{"compound": "MgZnS2", "space_group": "Pmc21, No. 26", "system": "-2.4% uniaxial strain along [010]", "method": "DFT-HSE06", "a-axis lattice constant [angstrom]": 3.961, "lattice parameter b [angstrom]": 6.645, "cell parameter along the c axis [angstrom]": 6.413, "crystallographic density D_x [g/cm^3]": 3.026, "average nearest-neighbor distance ⟨d_NN⟩ [angstrom]": 2.366, "minimum first-shell coordination distance d_min of S [angstrom]": 2.337}
{"compound": "Rh2Cu7", "space_group": "Fmmm, No. 69", "method": "SevenNet-l3i5 (machine-learned potential)", "remark": "without LO-TO splitting", "top zone-centre optical mode [cm-1]": 237}
{"compound": "NaCl-type yttrium monoarsenide", "method": "DFT-r2SCAN", "density of states within about 0.2 eV of the Fermi energy [states/eV per atom]": 0.077, "shear modulus (VRH average) [GPa]": 57.55, "Hill-averaged Young's modulus [GPa]": 139.9, "c11 [GPa]": 190.0, "c12 [GPa]": 27.84, "c44 [GPa]": 45.63}
{"compound": "RbLiIrCl6", "space_group": "P-31m, No. 162", "method": "TASK", "density of states within about 0.4 eV of the Fermi energy [states/eV per atom]": 0.343}
{"compound": "CdZnSe2", "space_group": "P3m1, No. 156", "system": "-3.6% biaxial strain in the (0001) plane, other dimensions held", "method": "DFT-PBEsol", "average nearest-neighbor distance ⟨d_NN⟩ [angstrom]": 2.439, "minimum first-shell coordination distance d_min of Zn [angstrom]": 2.391, "longest Zn–neighbour distance in the first coordination sphere [angstrom]": 2.422}
{"compound": "Fe3Cu4", "space_group": "R3, No. 146", "system": "on the lattice of Fe3Ni4", "method": "DFT-HSE06", "density of states within about 0.2 eV of the Fermi energy [states/eV per atom]": 0.280, "spin polarisation in the vicinity of the Fermi level [%]": -26.03, "maximum atom-resolved spin moment [μ_B]": 3.118}
{"compound": "CuBi", "space_group": "Pmma, No. 51", "system": "+2% biaxial strain in the (001) plane", "method": "rev-vdW-DF2", "mean atomic volume [Å^3/atom]": 22.3}
{"compound": "Pd3Sb2", "space_group": "Ibam", "method": "DFT (LDA)", "remark": "doubtful: it includes the strain energy of another functional's geometry", "ΔE_f [eV/atom]": -0.43}
{"compound": "Nb2Sn3S10", "space_group": "C2/m, No. 12", "method": "r2SCAN+D3(BJ)", "minimum first-shell coordination distance d_min of Nb [angstrom]": 2.307, "longest Nb–neighbour distance in the first coordination sphere [angstrom]": 2.683}
{"compound": "MgMnGe", "space_group": "P4/nmm", "method": "DFT (LDA)", "density of states within about 0.2 eV of the Fermi energy [states/eV per atom]": 0.561, "spin polarisation in the vicinity of the Fermi level [%]": 0.66, "maximum atom-resolved spin moment [μ_B]": 1.824, "lab value": "ordered moment 3.3 μB (powder, for Mn, 2 K, neutron diffraction)"}
{"compound": "AgRu", "space_group": "R-3m, No. 166", "method": "AM05", "ΔE_f [eV/atom]": 0.56}
{"compound": "Ca4NiPd3Zn2", "space_group": "C2, No. 5", "method": "DFT-PBEsol", "remark": "without LO-TO splitting", "top zone-centre optical mode [cm-1]": 220}
{"compound": "Mo2InC", "space_group": "P63/mmc, No. 194", "method": "PET-OMat-S (machine-learned potential)", "mean atomic volume [Å^3/atom]": 14.8}
{"compound": "BaBi2O4", "space_group": "Fd-3m, No. 227", "system": "on the lattice of BaLu2O4", "method": "DFT-r2SCAN", "effective mass of electrons [m_0]": 0.42}
{"compound": "Nb2V2C3", "space_group": "C2/m, No. 12", "method": "DFT-r2SCAN", "ΔE_f [eV/atom]": -0.71}
{"compound": "CrSnS2", "space_group": "R-3m", "system": "spins parallel", "method": "optPBE-vdW", "density of states within about 0.4 eV of the Fermi energy [states/eV per atom]": 0.512, "spin polarisation in the vicinity of the Fermi level [%]": 72.28, "maximum atom-resolved spin moment [μ_B]": 2.787}
{"compound": "VCrB2", "space_group": "P-1, No. 2", "method": "DFT (LDA)", "remark": "doubtful: it includes the strain energy of another functional's geometry", "energy relative to the C2/m ordering [meV/atom]": -5.935}
{"compound": "sodium octafluorotantalate", "space_group": "C2/c, No. 15", "system": "at 2 GPa", "method": "DFT-r2SCAN", "longest Ta–neighbour distance in the first coordination sphere [angstrom]": 2.048, "(V − V_0)/V_0 [%]": -3.455}
{"compound": "bismuth chromite", "space_group": "R3c, No. 161", "method": "DFT-HSE06", "remark": "not the ground state", "magnetization M [Bohr magnetons per atom]": 0.60, "lab value": "BiCrO3 (C2/c): saturation moment per atom 0.01 μB (in a saturating field, approximate weak net moment of antiferromagnet, below 120 K)"}
{"compound": "Ti3Ta2NbGe4", "space_group": "Amm2, No. 38", "system": "-2% biaxial strain in the (001) plane", "method": "DFT-r2SCAN", "longest Nb–neighbour distance in the first coordination sphere [angstrom]": 2.726, "(001) out-of-plane strain [%]": 1.467}
{"compound": "FeSn2TaO8", "space_group": "Immm, No. 71", "method": "DFT-r2SCAN", "remark": "not the ground state", "ΔE_f [eV/atom]": -2.14}
{"compound": "Sn4C3O", "space_group": "Cmmm, No. 65", "method": "DFT-r2SCAN", "density of states within about 0.2 eV of the Fermi energy [states/eV per atom]": 0.189}
{"compound": "Ba3SSe2", "space_group": "Immm", "system": "+4.5% shear strain between [001] and [100]", "method": "DFT-PBEsol", "remark": "doubtful", "effective mass of electrons [m_0]": 0.41}
{"compound": "URh2Si2", "space_group": "Fmmm, No. 69", "system": "+2.25% biaxial strain in the (110) plane", "method": "PBEsol+SOC", "magnetization M [Bohr magnetons per atom]": 0.00}